First-principles data

crystal & symmetry & theory & remark & volume [Å³ per atom] & measured \\
\hline
Ti₁₂Ir₂CuNi & Fm3̄ & DFT-r2SCAN & - & 15 & - \\
SrCa3Ag8 & C2 & DFT-PBEsol & - & 23 & - \\
Sr4MgZnSb4 & Cm & PET-MAD-S 1.6+D3(BJ) (machine-learned potential) & - & 32 & - \\
Zr₂NbPd & P4/mmm & DFT-r2SCAN & - & 19 & - \\
Ir₄Co₅ & I4/mmm & r²SCAN+rVV10 & - & 12 & - \\
Au₂ClF₃ & C2 & optB88-vdW & - & 18 & - \\
PbGeSn₄S₄TeSe & Cm & PET-MAD-S 1.6 (machine-learned potential) & - & 28 & - \\
Y4AgZn & P4/mmm & DFT-PBEsol & - & 26 & - \\
tristrontium diphosphide (Sr₃P₂) & P3̄m1 & PET-OMat-S+D3(BJ) (machine-learned potential) & - & 30 & - \\
Sc₃Ga₅N₈ & I4̄m2 & DFT (LDA) & - & 12 & - \\
Li₂CdSb & Fm3̄m & DFT-r2SCAN & - & 19 & - \\
Na2TiTeO6 & R-3 & MACE-MPA-0 (machine-learned potential) & - & 11 & - \\
KCl2 & C2/m & DFT-HSE06 & - & 34 & - \\
RhCo₈ & I4/mmm & SevenNet-0 (machine-learned potential) & - & 11 & - \\
PbSnPo₂ & R3̄m & DFT-PBEsol & - & 34 & - \\
Hf₆Zr₂C₄N & C2/m & DFT-PBEsol & - & 15 & - \\
Mg₂Zn₃S₂O₃ & P1 & r²SCANh & - & 15 & - \\
MgZn2Al2 & I4/mmm & PET-MAD-S 1.6 (machine-learned potential) & - & 17 & - \\
hafnium tritelluride (HfTe₃) & P1̄ & r²SCAN+D3(BJ) & - & 29 & - \\
Ta3Nb2Au & Cmmm & DFT-PBEsol & - & 17 & - \\
TaVWSi6 & Fmm2 & DFT-r2SCAN & - & 14 & - \\
AuSn₃Sb & P2₁/c & PET-OMat-S (machine-learned potential) & - & 29 & - \\
Ca₂Pb₄Se₃S₃ & Pmmm & DFT-PBEsol & - & 26 & - \\
Ti₄IrAu & P4/mmm & DFT-r2SCAN & - & 16 & - \\
rubidium trichloromanganate (RbMnCl₃) & P4/mbm & BLYP & not the ground state & 27 & - \\
In₄AlSb₅ & I4̄m2 & DFT-PBEsol & - & 33 & - \\
dehydroxylated pyrophyllite (Al₂Si₄O₁₁) & - & rVV10 & - & 13 & volume 13.06 Å³/atom (diffraction) \\
CaPtAl & Pbcm & DFT-PBEsol & - & 20 & CaPtAl (Pnma): volume 19.82 Å³/atom (293 K, diffraction) \\
Sc₄Pt₂CuZn & C2/m & DFT-PBEsol & - & 17 & - \\
Rb3RhCl6 & P-3m1 & DFT-r2SCAN & - & 35 & - \\
Mn₃Fe₂Co₂ & R3m & DFT-PBEsol & - & 10 & - \\
NbSn₂PtTe₄Se₄ & P2/m & SCAN+rVV10 & - & 27 & - \\